Computed values

At the r²SCAN level, W₃Sr₂Rb₂O₁₂ (space group R3̄m) shows a mean atomic volume of 14.2 Å3/atom.

At the GGA-PBEsol level, NaRbSiO₃ (space group Pc) shows a mean atomic volume of 15.1 Å3/atom.

According to r²SCAN, Nb₃Sr₂CsO₁₀ (space group P4/mmm) has a mean atomic volume of 15.0 Å3/atom. In the lab, Nb3Sr2CsO10 (P4/mmm) shows a volume of 14.71 Å³/atom (diffraction).

According to r²SCAN, AlAu₂Mg₂ (space group I4mm) has a mean atomic volume of 17.4 Å3/atom.